First-principles data

optB88-vdW gives LaTaO₄ [I-4m2] (+1% uniaxial strain along [110]) a theoretical minimum direct energy gap of 2.853 eV.
LDA gives HfWO₅ [Pmn2₁] (+1% biaxial strain in the (010) plane) (remark: doubtful) a strain energy of 3.413 meV/atom.
MACE-MPA-0 (machine-learned potential) predicts that SrAl₂ZrO₆ [R32] (remark: without LO-TO splitting) has an ω_max(Γ) of 766 cm⁻¹.
LDA gives ordered In₀.₅Ga₀.₅Sb [P3m1] (-3.6% uniaxial strain along [11-20], other dimensions held) a strain energy of 11.24 meV/atom and a σ_uniaxial (tensile > 0) of -3.411 GPa.
PET-OMAD-S (machine-learned potential) predicts that CdHgZnS₃ [Imm2] has a lowest zone-centre optic mode frequency (negative when imaginary) of 31.28 cm⁻¹.
MACE-MPA-0 (machine-learned potential) gives LiCrF₄ [I4₁/amd] a lowest zone-centre optic mode frequency (negative when imaginary) of -203.5 cm⁻¹.
r2SCAN gives ZrMoN₂ [P-3m1] a N(E) within ~0.2 eV of E_F of 0.293 states/eV per atom.
PBEsol gives AgBSi [P6₃/mmc] (at 5 GPa) a volume of 13.2 Å³ per atom.
PBE predicts that TlInSSe [P4/mmm] has a formation enthalpy of -0.31 eV per atom.
PBE predicts that Sn2Sb2Se5 [Cm] (-3% uniaxial strain along [100]) has a strain energy of 4.206 meV/atom and a σ_uniaxial (tensile > 0) of -1.532 GPa.
PBE gives fluorite-type NiSi₂ (at 8 GPa) a volume of 12.8 Å³ per atom. In experiments on NiSi2 (Fm-3m) at ambient pressure, the volume is 13.17 Å³/atom (diffraction).
LDA predicts that NbW₃S₄Se₄ [P3m1] has a N(E) within ~0.4 eV of E_F of 0.206 states/eV per atom.